Calculated properties

V₂WMoSi₈ in Cmm2 by PET-OMAD-S (machine-learned potential) => volume 12.9 Å³ per atom
Sr₂CaRu₃O₉ in Cmmm by LDA => volume 11.5 Å³ per atom
PdTe2 in Pa-3 by rVV10 => volume 25.9 Å³ per atom [lab value: PdTe2 (P-3m1): volume = 23.90 Å³/atom (113 K, diffraction)]
In4BrClI2 in Cm, at 0.5 GPa by r²SCAN => volume 33.7 Å³ per atom
TiMoN in I4₁md, +1.2% [100] uniaxial strain by PBEsol => volume 11.9 Å³ per atom
2H-WS₂ by GFN1-xTB (tight binding) (remark: doubtful: it relaxed to a cell whose proportions differ from the given one's by over 8%) => volume 17.1 Å³ per atom [lab value: volume = 17.68 Å³/atom (diffraction)]
ordered PdGe₀.₅Si₀.₅ in Pmn2₁ by PBEsol => volume 15.2 Å³ per atom
ordered Cd₀.₅Hg₀.₅Se in P3m1, (11-20)-plane biaxial strain: -4.5% by PBE+D3 => volume 28.4 Å³ per atom
Mg₆TeS₂Se₃ in C2 by PET-OMAD-S (machine-learned potential) => volume 25.9 Å³ per atom
CuO in P4₂/mmc, +1.2% [001] uniaxial strain by CHGNet 0.3.0 (machine-learned potential) => volume 11.1 Å³ per atom [lab value: unstrained CuO (C2/c): volume = 10.11 Å³/atom (diffraction)]
ordered Hf₀.₅Ti₀.₅N in P-6m2 by PET-OMAD-S (machine-learned potential) => volume 10.3 Å³ per atom
CaPtCdSn in Amm2, (010)-plane biaxial strain: +1.5% by MACE-MPA-0 (machine-learned potential) => volume 23.1 Å³ per atom
ZrSiTe in P4/nmm by rev-vdW-DF2 => volume 22.4 Å³ per atom [lab value: volume = 21.58 Å³/atom (diffraction)]
ordered Sn₀.₅Ge₀.₅ in P6₃mc by SCAN => volume 28.8 Å³ per atom
Ta₄CN in P-3 by PBEsol => volume 13.3 Å³ per atom
MgZnSn₂O₆ in R3, (0001)-plane biaxial strain: +1.5% by PBEsol => volume 11.6 Å³ per atom
Pt₃NiGe₂Si₂ in Pm by PBEsol => volume 14.9 Å³ per atom
AuBiH₄ in Cmmm, under 1.5 GPa pressure by LDA => volume 12.1 Å³ per atom
NbWCSi in Pmm2 by LDA => volume 13.2 Å³ per atom
Pb₂ZrTiO₆ in Amm2 by PBEsol => volume 13.5 Å³ per atom
PbAs2S4 in Pnma by PET-MAD-S 1.6 (machine-learned potential) => volume 23.9 Å³ per atom [lab value: volume = 23.16 Å³/atom (diffraction)]
InScAl₂O₆ in I-42m by MACE-MPA-0 (machine-learned potential) => volume 9.9 Å³ per atom
Zn₄TeSeS₂ in Cm by PBEsol => volume 22.0 Å³ per atom
Tl₃AsSe₂S in Cm, +0.8% [001] uniaxial strain by PBE => volume 31.2 Å³ per atom